First-principles data

Formula & Space group & System & experiment & Theory & Atomic volume [Å³/atom] \\
\hline
ZrCoNi$_2$Al$_4$ & P4/mmm & - & - & r2SCAN & 13.6 \\
Ni$_3$AuCu$_2$Sn$_2$ & Amm2 & - & - & MACE-MPA-0 (machine-learned potential) & 14.6 \\
Ni2CoTaO6 & R3 & - & - & PBEsol & 10.0 \\
Sn$_2$HgSeTe$_2$ & I4/mmm & - & - & SevenNet-l3i5 (machine-learned potential) & 31.0 \\
La3In4Ge2 & C2/m & +3% biaxial strain in the (001) plane & - & PBEsol & 28.0 \\
CaAgSb & Pnma & biaxially strained by +1% in the (001) plane & unstrained CaAgSb (Pnma): volume = 24.75 Å³/atom (diffraction) & HSE06 & 25.5 \\
Na$_2$AgTlF$_6$ & R3 & under 5 GPa pressure & - & HSE06 & 13.9 \\
Hf$_2$TaPdSi$_4$ & Pmm2 & - & - & r2SCAN & 16.1 \\
Zn$_5$Ir$_6$Al & Immm & - & - & N12 & 13.5 \\
Nb$_3$Mo$_{13}$ & Amm2 & biaxially strained by -1.6% in the (001) plane & - & PBEsol & 15.4 \\
Au$_2$InSb & P$\bar{1}$ & - & - & r2SCAN & 22.1 \\
B$_5$NPAs$_3$ & Imm2 & - & - & r2SCAN & 11.6 \\
Sn7Ge7Si2 & P3m1 & - & - & SevenNet-l3i5 (machine-learned potential) & 28.3 \\
ZrNb$_3$Si$_2$ & Fmm2 & biaxially strained by +1% in the (010) plane & - & PBEsol & 16.8 \\
CrNi3 & Pmmm & +1.5% biaxial strain in the (001) plane & - & PET-OMat-S (machine-learned potential) & 11.1 \\
CrV$_2$WN$_4$ & P$\bar{6}$m2 & 18% unlike-species pairs, P$\bar{6}$m2 ordering & - & r2SCAN & 8.9 \\
Ta$_2$WAl & P4/mmm & - & - & HSE06 & 16.7 \\
Co$_3$Pt$_2$PdNi$_2$ & Pmmm & - & - & PBEsol & 12.2 \\
tetragonal Mo2B & I4/mcm & - & volume = 12.15 Å³/atom (diffraction) & LDA & 11.8 \\
Y2CoGa8 & P4/mmm & - & - & MACE-MPA-0 (machine-learned potential) & 18.3 \\
HfTa2VC3 & R3m & +1% biaxial strain in the (0001) plane & - & r2SCAN & 12.3 \\
In5Sn2 & C2/m & +0.5% uniaxial strain along [100] & - & r2SCAN & 26.8 \\
In$_2$AlSbAs$_2$ & Imm2 & - & - & PET-OMat-S (machine-learned potential) & 29.7 \\
MnCo$_5$Sb & P4/mmm & - & - & MACE-MPA-0 (machine-learned potential) & 13.0 \\
NbPd7 & Fm-3m & at 3 GPa & - & r2SCAN & 14.9 \\
SrPbGe$_2$O$_6$ & Fm$\bar{3}$m & +0.75% strain applied along the [111] axis & - & vdW-DF3-opt2 & 11.4 \\
K2MnCl4Br2 & I4/mmm & - & - & MACE-MPA-0 (machine-learned potential) & 29.1 \\
HfZrAg8 & C2/m & +2.4% uniaxial strain along [100] & - & r2SCAN & 18.2 \\
Hf$_2$Nb$_2$WC$_5$ & R3m & 20% unlike-species pairs, R3m ordering & - & PET-OMAD-S (machine-learned potential) & 11.3 \\
ordered W$_{0.5}$Mo$_{0.5}$S$_2$ & Cmm2 & - & - & rev-vdW-DF2 & 18.2 \\
tetragonal palladium(II) fluoride & - & initial structure: rutile & volume = 13.64 Å³/atom (diffraction) & SCAN+rVV10 & 13.2 \\
MgLa$_2$O$_4$ & Cmce & - & - & MACE-MPA-0 (machine-learned potential) & 14.0 \\